First-principles data

Within r²SCAN+rVV10, C13H13ClN4O (P-1) is found to have a bulk/shear modulus ratio of 1.94, a longitudinal wave velocity of 3.77 km s⁻¹, a transverse wave speed c_T of 2.09 km s⁻¹, a v_m of 2.32 km s⁻¹, a Debye characteristic temperature of 327 K and a κ_ph,min of 0.99 W/m-K.

Within r2SCAN, Sc3Rh2Ir (P-3m1) (remark: metallic, and in good metals electrons carry most of the heat) is found to have a bulk/shear modulus ratio of 2.41, a longitudinal wave velocity of 5.28 km s⁻¹, a transverse wave speed c_T of 2.73 km s⁻¹, a v_m of 3.06 km s⁻¹, a Debye characteristic temperature of 357 K and a κ_ph,min of 0.92 W/m-K.

Mo₆Se₈Sn Chevrel phase was studied in r2SCAN (remark: metallic, and in good metals electrons carry most of the heat), where its bulk/shear modulus ratio equals 2.78, its longitudinal wave velocity equals 3.69 km s⁻¹, its transverse wave speed c_T equals 1.82 km s⁻¹, its v_m equals 2.05 km s⁻¹, its Debye characteristic temperature equals 220 K and its κ_ph,min equals 0.53 W/m-K.

CdMgO₄Sn (No. 74) was studied in r2SCAN, where its bulk/shear modulus ratio equals 2.74, its longitudinal wave velocity equals 5.94 km s⁻¹, its transverse wave speed c_T equals 2.94 km s⁻¹, its v_m equals 3.30 km s⁻¹, its Debye characteristic temperature equals 422 K and its κ_ph,min equals 1.2 W/m-K.

Within r2SCAN, rutile O₂Sn is found to have a bulk/shear modulus ratio of 2.11, a longitudinal wave velocity of 7.01 km s⁻¹, a transverse wave speed c_T of 3.78 km s⁻¹, a v_m of 4.22 km s⁻¹, a Debye characteristic temperature of 547 K and a κ_ph,min of 1.5 W/m-K. As measured, it has a longitudinal speed of sound of 7.062 km/s (rutile, 298 K, Hill average from single-crystal constants, ultrasonic pulse), a transverse speed of sound of 3.4 km/s (cassiterite, mean value for mineral), a mean speed of sound of 4.252 km/s (single crystal, Voigt-Reuss-Hill average of ultrasonic elastic constants) and a Debye temperature of 570 K.

GeLa₂Zn (No. 11) was studied in r2SCAN, where its bulk/shear modulus ratio equals 1.85, its longitudinal wave velocity equals 3.86 km s⁻¹, its transverse wave speed c_T equals 2.16 km s⁻¹, its v_m equals 2.40 km s⁻¹, its Debye characteristic temperature equals 238 K and its κ_ph,min equals 0.50 W/m-K.

MgOY (No. 64) was studied in r2SCAN (remark: metallic, and in good metals electrons carry most of the heat), where its bulk/shear modulus ratio equals 2.63, its longitudinal wave velocity equals 5.09 km s⁻¹, its transverse wave speed c_T equals 2.56 km s⁻¹, its v_m equals 2.87 km s⁻¹, its Debye characteristic temperature equals 309 K and its κ_ph,min equals 0.75 W/m-K.

La₃Pd₂Y₂ (No. 12) was studied in r2SCAN (remark: metallic, and in good metals electrons carry most of the heat), where its bulk/shear modulus ratio equals 2.24, its longitudinal wave velocity equals 3.18 km s⁻¹, its transverse wave speed c_T equals 1.68 km s⁻¹, its v_m equals 1.88 km s⁻¹, its Debye characteristic temperature equals 181 K and its κ_ph,min equals 0.38 W/m-K.

In₄Mg₉ (No. 87) was studied in r2SCAN (remark: metallic, and in good metals electrons carry most of the heat), where its bulk/shear modulus ratio equals 2.19, its longitudinal wave velocity equals 4.33 km s⁻¹, its transverse wave speed c_T equals 2.30 km s⁻¹, its v_m equals 2.57 km s⁻¹, its Debye characteristic temperature equals 272 K and its κ_ph,min equals 0.62 W/m-K.

Bi4O7 (P-1) was studied in r2SCAN, where its bulk/shear modulus ratio equals 1.92, its longitudinal wave velocity equals 3.83 km s⁻¹, its transverse wave speed c_T equals 2.12 km s⁻¹, its v_m equals 2.36 km s⁻¹, its Debye characteristic temperature equals 281 K and its κ_ph,min equals 0.72 W/m-K.

ClHOSr (No. 186) was studied in r2SCAN, where its bulk/shear modulus ratio equals 2.28, its longitudinal wave velocity equals 4.49 km s⁻¹, its transverse wave speed c_T equals 2.36 km s⁻¹, its v_m equals 2.64 km s⁻¹, its Debye characteristic temperature equals 297 K and its κ_ph,min equals 0.73 W/m-K.

Within r2SCAN, CrFeN₂ (No. 122) (remark: metallic, and in good metals electrons carry most of the heat) is found to have a bulk/shear modulus ratio of 3.15, a longitudinal wave velocity of 7.25 km s⁻¹, a transverse wave speed c_T of 3.43 km s⁻¹, a v_m of 3.86 km s⁻¹, a Debye characteristic temperature of 519 K and a κ_ph,min of 1.6 W/m-K.

Ge₂NbZr₂ (No. 127) was studied in r2SCAN (remark: metallic, and in good metals electrons carry most of the heat), where its bulk/shear modulus ratio equals 1.55, its longitudinal wave velocity equals 6.09 km s⁻¹, its transverse wave speed c_T equals 3.59 km s⁻¹, its v_m equals 3.97 km s⁻¹, its Debye characteristic temperature equals 447 K and its κ_ph,min equals 1.1 W/m-K.

Within r2SCAN, Zr5Ga3 (P63/mcm) (remark: metallic, and in good metals electrons carry most of the heat) is found to have a bulk/shear modulus ratio of 1.57, a longitudinal wave velocity of 5.57 km s⁻¹, a transverse wave speed c_T of 3.27 km s⁻¹, a v_m of 3.63 km s⁻¹, a Debye characteristic temperature of 395 K and a κ_ph,min of 0.90 W/m-K.

Within r2SCAN, HfZr2Fe3 (P4/mmm) (remark: metallic, and in good metals electrons carry most of the heat) is found to have a bulk/shear modulus ratio of 2.04, a longitudinal wave velocity of 4.90 km s⁻¹, a transverse wave speed c_T of 2.66 km s⁻¹, a v_m of 2.97 km s⁻¹, a Debye characteristic temperature of 352 K and a κ_ph,min of 0.90 W/m-K.

InPd₄Pt (No. 65) was studied in r2SCAN (remark: metallic, and in good metals electrons carry most of the heat), where its bulk/shear modulus ratio equals 3.67, its longitudinal wave velocity equals 4.35 km s⁻¹, its transverse wave speed c_T equals 1.95 km s⁻¹, its v_m equals 2.20 km s⁻¹, its Debye characteristic temperature equals 261 K and its κ_ph,min equals 0.73 W/m-K.

BaN₂Sn (No. 122) was studied in r2SCAN, where its bulk/shear modulus ratio equals 2.53, its longitudinal wave velocity equals 4.60 km s⁻¹, its transverse wave speed c_T equals 2.34 km s⁻¹, its v_m equals 2.62 km s⁻¹, its Debye characteristic temperature equals 295 K and its κ_ph,min equals 0.74 W/m-K.

LaAg3P2S8 (C2/c) was studied in r2SCAN, where its bulk/shear modulus ratio equals 3.41, its longitudinal wave velocity equals 3.65 km s⁻¹, its transverse wave speed c_T equals 1.68 km s⁻¹, its v_m equals 1.89 km s⁻¹, its Debye characteristic temperature equals 197 K and its κ_ph,min equals 0.48 W/m-K.

Within r2SCAN, Ge₃MnRh₄Sr₂ (No. 115) (remark: metallic, and in good metals electrons carry most of the heat) is found to have a bulk/shear modulus ratio of 2.44, a longitudinal wave velocity of 4.82 km s⁻¹, a transverse wave speed c_T of 2.48 km s⁻¹, a v_m of 2.78 km s⁻¹, a Debye characteristic temperature of 312 K and a κ_ph,min of 0.77 W/m-K.

NbRh₂Zr₃ (No. 123) was studied in r2SCAN (remark: metallic, and in good metals electrons carry most of the heat), where its bulk/shear modulus ratio equals 4.58, its longitudinal wave velocity equals 4.85 km s⁻¹, its transverse wave speed c_T equals 1.99 km s⁻¹, its v_m equals 2.26 km s⁻¹, its Debye characteristic temperature equals 254 K and its κ_ph,min equals 0.70 W/m-K.

CuZnCr4S8 (F-43m) was studied in r2SCAN (remark: metallic, and in good metals electrons carry most of the heat), where its bulk/shear modulus ratio equals 2.63, its longitudinal wave velocity equals 5.98 km s⁻¹, its transverse wave speed c_T equals 3.00 km s⁻¹, its v_m equals 3.37 km s⁻¹, its Debye characteristic temperature equals 386 K and its κ_ph,min equals 0.99 W/m-K.

Within r2SCAN, Sc4NiRh2Zn (R-3m) (remark: metallic, and in good metals electrons carry most of the heat) is found to have a bulk/shear modulus ratio of 2.57, a longitudinal wave velocity of 5.41 km s⁻¹, a transverse wave speed c_T of 2.74 km s⁻¹, a v_m of 3.07 km s⁻¹, a Debye characteristic temperature of 357 K and a κ_ph,min of 0.92 W/m-K.

Within r2SCAN, CdZnS2 (P-4m2) is found to have a bulk/shear modulus ratio of 2.83, a longitudinal wave velocity of 4.74 km s⁻¹, a transverse wave speed c_T of 2.32 km s⁻¹, a v_m of 2.61 km s⁻¹, a Debye characteristic temperature of 276 K and a κ_ph,min of 0.66 W/m-K.

Ba3Ni4In4 (I-43m) was studied in r2SCAN (remark: metallic, and in good metals electrons carry most of the heat), where its bulk/shear modulus ratio equals 2.19, its longitudinal wave velocity equals 3.61 km s⁻¹, its transverse wave speed c_T equals 1.92 km s⁻¹, its v_m equals 2.15 km s⁻¹, its Debye characteristic temperature equals 221 K and its κ_ph,min equals 0.50 W/m-K.